First-principles data

revPBE predicts that rock-salt lithium fluoride (-0.5% equibiaxial strain in (111)) has a mean electron mass of 0.90 m_e.
DFT-LDA predicts that B4Sb3P in P-43m has a mean electron mass of 0.31 m_e.
DFT (PBEsol) predicts that cadmium thiogallate (CdGa$_{2}$S$_{4}$) has a mean electron mass of 0.21 m_e. Measurements on CdGa2S4 (I-4) find an electron mass of 0.21 m_e (single crystal, along c, 10 K, analysis of measured exciton spectra).
DFT-LDA gives NaGaTe₂ in I-42d a mean electron mass of 0.18 m_e.
GFN1-xTB (tight binding) predicts that Cu$_{2}$ICl in P$\bar{4}$m2 has a mean electron mass of 0.28 m_e.
GLLB-SC gives ScAlN$_{2}$ in P$\bar{4}$m2 (+0.75% equibiaxial strain in (100)) a mean electron mass of 0.70 m_e.
DFT (r2SCAN) gives zinc-blende ZnS (+0.8% equibiaxial strain in (001)) a mean electron mass of 0.20 m_e. In experiments on unstrained ZnS (cubic, F-43m), the electron mass is 0.34 m_e.
DFT (PBE) gives ScAl$_{2}$GaN$_{4}$ in R$\bar{3}$m a mean electron mass of 0.47 m_e.
rSCAN gives rock-salt sodium chloride in Fm$\bar{3}$m a mean electron mass of 0.40 m_e.
DFT (PBEsol) predicts that zinc-blende gallium phosphide in F$\bar{4}$3m (at a pressure of 2 GPa) has a mean electron mass of 0.31 m_e. As measured, GaP (F-43m) at ambient pressure has an electron mass of 0.35 m_e (298 K).
DFT (PBE) predicts that c-boron arsenide (+2.4% equibiaxial strain in (111)) has a mean electron mass of 0.31 m_e.
DFT (PBEsol) predicts that perovskite potassium magnesium fluoride (at a pressure of 9 GPa) has a mean electron mass of 0.51 m_e.
TASK gives Ga$_{2}$ScN$_{3}$ in I$\bar{4}$m2 (at the lattice parameters of Ga$_{2}$AlN$_{3}$) (remark: doubtful) a mean electron mass of 0.32 m_e.
DFT (PBEsol) predicts that Sr3Ga3SiGe2H3 in R3 has a mean electron mass of 0.27 m_e.
DFT (PBE) gives wurtzite zinc oxide in P6$_{3}$mc (+1.6% equibiaxial strain in (0001)) a mean electron mass of 0.15 m_e. Measurements on unstrained ZnO (P63mc) find an electron mass of 0.27 m_e (mean value).
DFT (r2SCAN) predicts that TiCoAs in F$\bar{4}$3m (at the lattice parameters of TiCoSb) has a mean electron mass of 2.92 m_e.
WC gives CsO3Cl in R3m (on the lattice of RbO3Cl) a mean electron mass of 1.23 m_e.
WC predicts that layered lithium cobalt oxide (-1% equibiaxial strain in (10$\bar{1}$0)) (remark: doubtful) has a mean electron mass of 1.51 m_e.
mBJ predicts that zinc-blende aluminum antimonide (+5.4% shear, axes [001] and [110]) has a mean electron mass of 0.20 m_e. When unstrained AlSb (zincblende, F-43m) is measured, the electron mass is 0.39 m_e (X minimum).
DFT (PBEsol) predicts that MgZnSe2 in R3m has a mean electron mass of 0.12 m_e.
DFT (r2SCAN) predicts that chalcopyrite lithium gallium telluride in I$\bar{4}$2d has a mean electron mass of 0.51 m_e.